SbSiTe3 in R-3, no. 148 was studied in r2SCAN+rVV10, where its lattice thermal conductivity κ_a at 300 K from r2SCAN BTE calculations equals 2.63 W/mK, its κ_L along b at 300 K (r2SCAN, phonon BTE) equals 2.63 W/mK, its c-axis lattice thermal conductivity at 300 K from the Boltzmann transport equation with r2SCAN equals 0.73 W/mK, its Λ at κ_cum/κ_L = 0.5 (r2SCAN phonon BTE, 300 K) equals 33.9 nm, its average LTC at 300 K excluding isotope scattering, from r2SCAN Boltzmann transport calculations equals 2.01 W/mK and its four-phonon scattering fraction for heat-carrying modes at 300 K from the Boltzmann transport equation with r2SCAN equals 7.9 %. Measurements on it find a thermal conductivity of 1 W/(m K) (polycrystal, 310 K, less the electrons' part). Within r2SCAN, Tb4C2N in R-3m, no. 166 is found to have a formation energy from the elements of -0.85 eV per atom. TiTaSe in P4/nmm, no. 129 was studied in PBEsol, where its D_calc equals 9.52 g/cm3, its decomposition energy (negative if stable) equals 48 meV atom⁻¹ and its total DOS at the Fermi energy equals 0.55 per eV per atom. Within r2SCAN, LiPd3In4 in R-3m, no. 166 is found to have a coherence length ξ of the defect-free superconductor calculated with the r2SCAN functional of 1030 nm, an intrinsic London penetration depth calculated with r²SCAN of 35 nm, a twice the first moment of the Eliashberg function α²F(ω) in r2SCAN of 73 meV² and an ω_ln of 8.0 meV.